Q: What does AFQMC on the volume (with the RPA's size correction and r2SCAN's curve) give for LiBeSb [F-43m]?
A: The AFQMC equilibrium volume is 16.65 Å3/atom and the B$_{AFQMC}$ is 62 GPa.
Experiment gives LiBeSb (P63mc) a volume of 16.78 Å³/atom (diffraction).

Q: What does AFQMC on the volume (with the RPA's size correction and r2SCAN's curve) give for CuPN$_2$ [P$\bar{4}$m2]?
A: The AFQMC equilibrium volume is 9.56 Å3/atom and the B$_{AFQMC}$ is 227 GPa.

Q: What does AFQMC on the volume (with the RPA's size correction and r2SCAN's curve) give for CdAl$_2$GeN$_4$ [Pmn2$_1$]?
A: The AFQMC equilibrium volume is 11.75 Å3/atom and the B$_{AFQMC}$ is 182 GPa.

Task: estimate the AFQMC on the volume (with the RPA's size correction and r2SCAN+rVV10's curve) result for matlockite-type BaClF.
Answer: AFQMC equilibrium volume 22.93 Å3/atom and B$_{AFQMC}$ 51 GPa
In experiments on it, the volume is 23.56 Å³/atom (diffraction) and the bulk modulus is 45 GPa (powder, high-pressure X-ray diffraction).